BEEF-vdW predicts that trigonal Ag$_{2}$Al$_{4}$CuIr (space group No. 156) ((0001)-plane biaxial strain: +1.5%) has a volume per atom of 16.6 Å^3/atom.

DFT-HSE06 gives monoclinic IrMn$_{3}$RhS$_{8}$ (space group No. 8) (at a pressure of 4 GPa) (remark: doubtful) a computed band-gap energy of 0.42 eV.

DFT-HSE06 gives rhombohedral Co$_{4}$P$_{4}$SSe$_{3}$ (space group No. 146) (constrained to the Rh$_{4}$P$_{4}$Se$_{3}$S lattice) a computed E$_{g}$^dir of 2.014 eV and a hole conductivity effective mass (directional harmonic mean) of 0.336 mₑ.

r²SCAN+SOC gives trigonal CGe$_{3}$Sn$_{2}$ (space group No. 156) a volume per atom of 22.4 Å^3/atom.

SevenNet-l3i5 (machine-learned potential) gives Ir3Cu5 (space group P4mm) a formation energy from the elements of 0.15 eV/atom.

RS-DDH gives monoclinic C$_{2}$H$_{9}$N$_{4}$O$_{4}$P (space group No. 9) a computed band-gap energy of 8.63 eV.

PET-MAD-S 1.6+D3(BJ) (machine-learned potential) predicts that tetragonal Ag$_{2}$LaO$_{4}$ (space group No. 88) ((001)-plane biaxial strain: +1.5%) has an energy difference ΔE with respect to the unstrained lattice of 2.921 meV per atom and a mean in-plane stress σ$_{∥}$ (positive = tensile) of 2.302 GPa.

DFT-PBEsol predicts that tetragonal Al$_{2}$Ru (space group No. 139) (uniaxial strain ε = +1% along [001]) has an energy difference ΔE with respect to the unstrained lattice of 0.888 meV per atom and an axial stress under uniaxial loading (tensile positive) of 2.096 GPa.

MACE-MPA-0 (machine-learned potential) gives hexagonal TiYZr$_{6}$ (space group No. 187) an elastic stiffness constant C$_{44}$ of 35.00 GPa, a Hill-averaged Poisson ratio of 0.316, an aggregate compressional wave velocity V$_{P}$ of 4.610 km s⁻¹, a polycrystalline transverse sound velocity of 2.392 km s⁻¹ and a Debye temperature from elastic constants of 278.9 K.

PET-OMat-S+D3(BJ) (machine-learned potential) gives C6H12N2PdS4 (space group P-1) (-3% biaxial strain in the (100) plane) (remark: doubtful: it relaxed to a cell whose proportions differ from the given one's by over 8%) an energy difference ΔE with respect to the unstrained lattice of 1.482 meV per atom and a mean in-plane stress σ$_{∥}$ (positive = tensile) of -0.650 GPa.

DFT-r2SCAN gives Al3B2Sb5 (space group I-4m2) a lattice parameter a of 4.082 Å, a c-axis lattice parameter of 29.65 Å, a mass per unit volume of 4.782 g/cm³ and an average nearest-neighbour interatomic distance of 2.501 Å.

DFT-r2SCAN predicts that orthorhombic hafnium triselenide (HfSe$_{3}$) (space group No. 63) (remark: doubtful: it includes the strain energy of another functional's geometry) has a formation energy from the elements of -1.16 eV/atom.

HSEsol gives triclinic As$_{2}$BrClSr$_{4}$ (space group No. 2) a computed band-gap energy of 1.20 eV.

OFR2 predicts that tetragonal LaNiO$_{2}$ (space group No. 123) (at a pressure of 10 GPa) has a volume per atom of 12.1 Å^3/atom.

SevenNet-0 (machine-learned potential) gives monoclinic ordered Cd$_{0.8}$Hg$_{0.2}$O (space group No. 12) ((001)-plane biaxial strain: +1.2%) a volume per atom of 14.1 Å^3/atom.

DFT-r2SCAN predicts that keatite (SiO2) (space group P43212) (+1.2% shear strain between [001] and [110]) (remark: doubtful) has a hole conductivity effective mass (directional harmonic mean) of 3.189 mₑ.

DFT-PBEsol predicts that tetragonal ditantalum silicide (Ta$_{2}$Si) (space group No. 140) (uniaxial strain ε = -0.8% along [100]) has a volume per atom of 15.8 Å^3/atom.

PET-OMAD-S+D3(BJ) (machine-learned potential) predicts that Zn4SbP3Cl4 (space group Cm) (remark: without LO-TO splitting) has a highest-frequency Γ mode without LO–TO splitting of 469 cm⁻¹.

MS-PBEl gives cubic TeTi$_{3}$ (space group No. 223) (uniaxial strain ε = +1% along [001]) a volume per atom of 17.5 Å^3/atom.

PET-OMat-S (machine-learned potential) predicts that orthorhombic Co$_{5}$Ga$_{6}$ (space group No. 71) (uniaxial strain ε = -1% along [100]) has an energy difference ΔE with respect to the unstrained lattice of 0.791 meV per atom and an axial stress under uniaxial loading (tensile positive) of -1.992 GPa.

rev-vdW-DF2 gives monoclinic H$_{3}$PSe$_{4}$ (space group No. 8) (remark: doubtful) an electron effective mass of 0.97 mₑ.

r²SCAN+D3(BJ) predicts that monoclinic dibromogermane (GeH$_{2}$Br$_{2}$) (space group No. 15) has a mean distance between the germanium site and the 2 closest atoms of 1.510 Å.

DFT-r2SCAN predicts that trigonal Ga$_{2}$LaMgNi$_{2}$ (space group No. 164) ((0001)-plane biaxial strain: +1.6%) has a volume per atom of 18.4 Å^3/atom.

PET-OMat-S (machine-learned potential) predicts that rhombohedral ordered Sn$_{0.4}$Ge$_{0.6}$ (space group No. 160) has a polycrystalline shear modulus in the Voigt-Reuss-Hill approximation of 29.19 GPa, a VRH-averaged elastic modulus E of 72.32 GPa, an elastic stiffness constant C$_{11}$ of 90.22 GPa, an elastic stiffness constant C$_{12}$ of 27.95 GPa, an elastic stiffness constant C$_{13}$ of 20.15 GPa and an elastic stiffness constant C$_{33}$ of 98.24 GPa.

DFT-HSE06 gives monoclinic LuMg$_{3}$N$_{3}$O$_{3}$Y$_{2}$ (space group No. 12) (constrained to the Mg$_{3}$LuSc$_{2}$N$_{3}$O$_{3}$ lattice) a computed band-gap energy of 1.73 eV.

DFT (LDA) gives orthorhombic MgPb$_{2}$Te$_{6}$Zn$_{3}$ (space group No. 25) a hole conductivity effective mass (directional harmonic mean) of 0.431 mₑ.

DFT-r2SCAN predicts that orthorhombic BaO$_{3}$Zn$_{2}$ (space group No. 71) has a computed E$_{g}$^dir of 2.640 eV.

DFT-PBEsol gives tetragonal MnSi$_{2}$V$_{5}$ (space group No. 115) (uniaxial strain ε = +0.75% along [001]) a D(E) averaged from about 0.2 eV below to about 0.2 eV above E$_{F}$ of 0.698 states/eV per atom, an energy difference ΔE with respect to the unstrained lattice of 0.834 meV per atom and an axial stress under uniaxial loading (tensile positive) of 2.966 GPa.

DFT-PBEsol predicts that orthorhombic bismuth telluride (Bi$_{2}$Te$_{3}$) (space group No. 43) ((100)-plane biaxial strain: +2%) has a volume per atom of 35.0 Å^3/atom. Experiment gives unstrained Bi2Te3 (R-3m) a volume of 33.95 Å³/atom (diffraction).

MACE-MPA-0 (machine-learned potential) predicts that tetragonal AlCaGa$_{2}$Mg (space group No. 119) has an elastic stiffness constant C$_{44}$ of 31.09 GPa, a Hill-averaged Poisson ratio of 0.253, an aggregate compressional wave velocity V$_{P}$ of 4.943 km s⁻¹, a polycrystalline transverse sound velocity of 2.842 km s⁻¹ and a Debye temperature from elastic constants of 338.4 K.

revTPSS gives trigonal INiO$_{6}$Rb (space group No. 149) (at a pressure of 3 GPa) (remark: doubtful) a hole conductivity effective mass (directional harmonic mean) of 3.886 mₑ.

DFT-HSE06 predicts that tetragonal Al$_{3}$Ca$_{2}$MgPd$_{4}$ (space group No. 115) (remark: doubtful: it includes the strain energy of another functional's geometry) has a formation energy from the elements of -0.85 eV/atom.